## Ga5Fe2Ti (space group #139)
PET-OMat-S (machine-learned potential) results
average volume per atom: 14.4 Å3/atom

## TlLa2NaS4 (space group #10)
PET-OMat-S (machine-learned potential) results
average volume per atom: 28.1 Å3/atom

## ordered CsHgBrI1.5Cl0.5 (space group #6), -1.6% strain applied along the [001] axis
SevenNet-0 (machine-learned potential) results
remark: doubtful: it relaxed to a cell whose proportions differ from the given one's by over 8%
average volume per atom: 49.7 Å3/atom

## Au2PdNi3Ta2 (space group #24)
DFT (r2SCAN) results
average volume per atom: 14.3 Å3/atom

## CuV2O6 (space group P-1), -1% uniaxial strain along [001]
DFT (PBEsol) results
average volume per atom: 12.6 Å3/atom

## Cd2InSbO6 (space group R3), +2.25% uniaxial strain along [0001]
hybrid DFT (HSE06) results
average volume per atom: 12.7 Å3/atom

## calcium thioaluminate (space group #97), +0.8% strain applied along the [100] axis
DFT (PBEsol) results
average volume per atom: 21.3 Å3/atom

## Zn3Np (space group #221)
hybrid DFT (HSE06) results
remark: not the ground state
average volume per atom: 19.8 Å3/atom

## HfBa2OS3 (space group #71), (001)-plane biaxial strain: +0.5%
DFT (PBEsol) results
average volume per atom: 23.8 Å3/atom

## GaZnTiMg (space group #47)
vdW-DF-C09 results
average volume per atom: 15.8 Å3/atom

## Ni3Rh4 (space group #8), at a pressure of 5 GPa
DFT (PBEsol) results
average volume per atom: 12.1 Å3/atom

## CsCdN3O6 (space group R3)
DFT (r2SCAN) results
average volume per atom: 14.7 Å3/atom
experimental value: volume 14.77 Å³/atom (diffraction)

## Nb5Ta2 (space group #12)
mBEEF results
average volume per atom: 17.5 Å3/atom

## hexagonal GaTe (space group P63/mmc), at 8 GPa
r2SCAN+D3(BJ) results
average volume per atom: 25.5 Å3/atom
experimental value: GaTe (C2/m) at ambient pressure: volume 29.94 Å³/atom (diffraction)

## CdPbTe2 (space group #12)
SevenNet-0 (machine-learned potential) results
average volume per atom: 32.1 Å3/atom

## ordered Y3Ru2Zn0.5Cd0.5 (space group #123)
DFT (r2SCAN) results
average volume per atom: 21.2 Å3/atom